Calculated properties

When Mo2Br7Cl in Cm is calculated with rVV10, the E_f is -0.87 eV/atom. We ran TM on 2H-WTe2 (at a pressure of 3 GPa) and found that its calculated energy band gap is 0.73 eV. As measured, WTe2 (6-layer polytype, Pmn21) has a band gap of 0.03 eV (film, doped, 2 layers, 10 K, ARPES).